ScTi3 [Cmcm] by rev-vdW-DF2 (remark: doubtful: it includes the strain energy of another functional's geometry) => E_f 0.05 eV/atom
LuAl [Pm-3m], +1.6% uniaxial strain along [001] by optB86b-vdW (remark: without LO-TO splitting) => highest-frequency Γ mode without LO–TO splitting 234 cm^-1
VCo3Al2 [P4/mmm], ε = +2.4% along [001], all other strain components zero by DFT (r2SCAN) => density of states within about 0.2 eV of the Fermi energy 0.556 states/eV per atom, spin polarization near the Fermi level 72.25 %, maximum site-projected spin moment 1.107 μB, ΔE vs. the undeformed cell 5.355 meV/atom, stress along the uniaxial loading direction (positive for tension) 6.158 GPa
AuSn2 [R-3m], shear strain of +2.25% between the [11-20] and [0001] directions by DFT (PBEsol) (remark: without LO-TO splitting) => highest-frequency Γ mode without LO–TO splitting 113 cm^-1
gallium orthoniobate (GaNbO4) [I-4], +1% strain applied along the [110] axis by hybrid DFT (HSE06) => calculated direct band gap 6.557 eV
RbCdSbBr3Cl3 [P1] by DFT (r2SCAN) => total (electronic + ionic) dielectric constant 12.1
RbCaH2F [P4/mmm] by hybrid DFT (HSE06) => calculated direct band gap 4.244 eV
Ni2InSn [Cmcm] by rSCAN => density of states within about 0.2 eV of the Fermi energy 0.276 states/eV per atom
cubic perovskite BaFeO3 by DFT (r2SCAN) => V/N 12.2 Å³/atom; vs experiment: BaFeO3 (R3m): volume = 13.08 Å³/atom (293 K, diffraction)
indium(III) arsenate (InAsO4) [Cmcm] by DFT (PBEsol) => transverse wave speed cT in a polycrystalline solid 2.739 km s⁻¹, Debye temperature (elastic) 384.3 K
LiNbPtCd [F-43m] by hybrid DFT (HSE06) => calculated direct band gap 1.308 eV
Ga3As2Sb [P3m1] by hybrid DFT (HSE06) => calculated band-gap energy 0.30 eV
FeIrSi2 [P4/mmm] by DFT-LDA => density of states within about 0.2 eV of the Fermi energy 0.418 states/eV per atom, mean Fermi speed 5.410 10⁵ m/s
Ti2GaP [Cmcm] by PET-OMat-S (machine-learned potential) => V/N 16.1 Å³/atom
ZrRuAl2 [F-43m] by PET-MAD-S 1.6 (machine-learned potential) => B0 151 GPa
Mg2Cd2STe3 [Cm], -3.6% (001) biaxial strain, out-of-plane dimension fixed by DD-r2SCANH => calculated band-gap energy 2.69 eV
Sc3RuAg2 [P4/mmm] by PET-OMat-S (machine-learned potential) (remark: without LO-TO splitting) => highest-frequency Γ mode without LO–TO splitting 285 cm^-1
ferrous sulfide (FeS) [P6_3/mmc] by SCAN+rVV10 (remark: doubtful) => mean Fermi speed 2.509 10⁵ m/s
Rb2MnCl5Br [I4mm] by DFT (PBEsol) => V/N 26.9 Å³/atom
ScHfMo4 [F-43m] by HISS => calculated band-gap energy 0.00 eV
Cu2NiSiO4 [P2/m], +0.8% strain applied along the [001] axis by DFT (r2SCAN) => minimum optical phonon frequency ω_min at the Γ point (imaginary modes negative) 89.93 cm^-1
LaLuS2F2 [C2/m] by DFT (PBEsol) => total (electronic + ionic) dielectric constant 27.5
D019 Ni3In, -1.6% strain applied along the [1-100] axis by PET-OMat-S (machine-learned potential) (remark: without LO-TO splitting) => highest-frequency Γ mode without LO–TO splitting 261 cm^-1
AuGa2AlAs4 [I-42m] by PET-OMAD-S (machine-learned potential) (remark: without LO-TO splitting) => highest-frequency Γ mode without LO–TO splitting 329 cm^-1
Cd2Mg4S5Se [R3m] by DFT (PBEsol) => conduction-band effective mass 0.21 m_0
HgBeS2 [Cm] by PBEsol+U => calculated direct band gap 1.057 eV
RbPbIrH6 [P3m1], on the lattice of KPbIrH6 by DFT (PBEsol) (remark: without LO-TO splitting) => highest-frequency Γ mode without LO–TO splitting 2044 cm^-1
ordered AlSe0.5S0.5 [P2/m] by HSE06+D3 => calculated band-gap energy 2.08 eV
Y2AlInO6 [Cm] by hybrid DFT (HSE06) => min. O–1NN distance 1.845 angstrom, longest center-to-vertex distance in the O coordination polyhedron 2.314 angstrom
CoTeI [Pmmn], pressurized to 2 GPa by rVV10 (remark: without LO-TO splitting) => highest-frequency Γ mode without LO–TO splitting 239 cm^-1
TaTiPd2 [P4mm] by PET-MAD-S 1.6 (machine-learned potential) => Voigt–Reuss–Hill shear modulus 56.53 GPa, Hill-averaged Young's modulus 151.7 GPa, elastic stiffness c11 192.0 GPa, elastic stiffness c12 150.3 GPa, elastic stiffness c13 138.2 GPa, elastic stiffness c33 198.1 GPa
MgZnY4O8 [F-43m] by DFT (r2SCAN) => directionally averaged hole effective mass (harmonic mean) 1.270 m_0, highest Γ-point phonon frequency of the simulation cell 556.2 cm^-1, energy of mixing ΔE_mix (reference states: ZnY2O4 and MgY2O4, both in space group Fd-3m) -0.803 meV/atom